Task: estimate the TM result for Zn₂MnBa₂As₂O₂ in I4/mmm.
Answer: net spin moment 0.54 μB per atom

Task: estimate the LMBJ result for wurtzite InP in P63mc (-2.4% biaxial strain in the (11-20) plane, other dimensions held).
Answer: calculated E_g^dir 1.832 eV
Experiment gives InP (P63mc) a band gap of 1.42 eV (nanostructure, 300 K, photoluminescence).

Q: What does hybrid DFT (HSE06) give for ScFrS₂ in P6₃/mmc?
A: The calculated band gap E_g is 2.55 eV.

Q: What does DFT (LDA) give for Fe₃Se in Cmcm (remark: doubtful: it includes the strain energy of another functional's geometry)?
A: The ΔH_f is 0.31 eV atom⁻¹.